Q: What does PBE give for Na2OsO4 in P-62m, #189?
A: The lattice constant a is 9.696 Å, the lattice constant c is 3.199 Å, the density is 5.743 g/cm³, the mean distance to the nearest neighbour is 2.044 Å, the shortest distance from Na to its first shell of neighbours is 2.291 Å and the longest distance from Na to its first shell of neighbours is 2.834 Å.
As measured, it has a = 9.613, c = 3.157 Å (hexagonal, powder, 300 K, synchrotron XRD).

Q: What does TPSS give for ordered Sn0.125Si0.875C in Pm, #6?
A: The mean electron effective mass is 0.34 m_e.

Task: estimate the PET-OMAD-S (machine-learned potential) result for wurtzite BP (remark: without LO-TO splitting).
Answer: highest zone-center phonon frequency 788 cm-1
When BP (zinc blende, F-43m) is measured, the highest zone-centre phonon is 794 cm⁻¹ (300 K, Raman scattering).

Task: estimate the RPBE result for an isolated sheet of ordered Hf0.6Zr0.4S2 (+1.5% uniaxial strain along a shortest lattice vector) (remark: doubtful).
Answer: mean electron effective mass 0.56 m_e

Q: What does r2SCAN+D3(BJ) give for PaOBr3 in C2/m, #12 (+1.2% shear strain between [100] and [010]) (remark: without LO-TO splitting)?
A: The highest zone-center phonon frequency is 579 cm-1.

Task: estimate the HSE06 result for Cd2WMoO8 in P2, #3 (+2.4% uniaxial strain along [001], other dimensions held).
Answer: calculated band gap 3.8 eV

Q: What does PBEsol give for MnGeO3 ilmenite (-1.2% uniaxial strain along [0001])?
A: The volume is 10 Å³/atom.
Experimentally, unstrained MnGeO3 (Pbca) has a volume of 12.07 Å³/atom (diffraction).

Task: estimate the r2SCAN+rVV10 result for K2TaNbO6 in Fm-3m, #225.
Answer: mean electron effective mass 0.42 m_e

Task: estimate the AM05 result for Hf3ZrO8 in P-4m2 (-1.6% biaxial strain in the (100) plane) (remark: doubtful).
Answer: hole mass (harmonic mean over directions) 1.101 m_e

Task: estimate the MACE-MPA-0 (machine-learned potential) result for ZnHg2STe2 in P3m1 (on the lattice of CdHg2STe2).
Answer: elastic constant C44 13.88 GPa, Poisson's ratio (Hill average) 0.279, longitudinal speed of sound in a polycrystal 2.821 km/s, transverse speed of sound in a polycrystal 1.561 km/s and elastic Debye temperature 160.3 K

Q: What does HSE06 give for Ba2SnTiO6 in P4/mmm (at 2 GPa)?
A: The calculated band gap is 3.3 eV.

Q: What does SevenNet-0 (machine-learned potential) give for ordered Ta0.25Nb0.75Co3 in Pmm2, #25 (-3.6% uniaxial strain along [010])?
A: The volume is 12 Å³/atom.

Task: estimate the PBE result for Rb3BrI2 in P-3m1, #164 (remark: without LO-TO splitting).
Answer: highest zone-center phonon frequency 93 cm-1

Task: estimate the MS2 result for an isolated sheet of HfSSe.
Answer: ionization energy 6.1 eV

Q: What does SevenNet-l3i5 (machine-learned potential) give for Nb2TiRuO8 in P2/m, #10?
A: The volume is 12 Å³/atom.

Q: What does PBE give for CuPt-ordered GaAs0.5Sb0.5 (-1% uniaxial strain along [1-100])?
A: The volume is 27 Å³/atom.

Task: estimate the PET-OMat-S (machine-learned potential) result for Co2VSi in Fm-3m, #225 (on the lattice of Co2FeSi) (remark: without LO-TO splitting).
Answer: highest zone-center phonon frequency 325 cm-1

Task: estimate the PBEsol result for BaAg2S2 in P-3m1, #164.
Answer: calculated band gap 0.8 eV

Q: What does PBE give for Ga2Al2SiO8 in C2/m, #12?
A: The mean electron effective mass is 0.37 m_e.

Task: estimate the LDA result for Rb2SBr3I3 in R3m, #160 (+1.5% shear strain between [0001] and [1-100]) (remark: doubtful).
Answer: mean electron effective mass 0.20 m_e

Task: estimate the PET-MAD-S 1.6 (machine-learned potential) result for Ga3P2As in Imm2, #44.
Answer: bulk modulus 72 GPa

Q: What does HSE06@PBE give for GeSn2N4 in P2_1/m, #11 (+1% uniaxial strain along [001])?
A: The calculated smallest direct gap is 1.782 eV.

Task: estimate the PBE result for Ta2Nb5C7 in C2/m, #12 (C2/m order with 33% unlike pairs).
Answer: density of states within about 0.4 eV of the Fermi level 0.353 states/eV per atom

Task: estimate the PBE result for Hf2ZrTiO8 in C2/m, #12 (-2.25% biaxial strain in the (001) plane).
Answer: volume 12 Å³/atom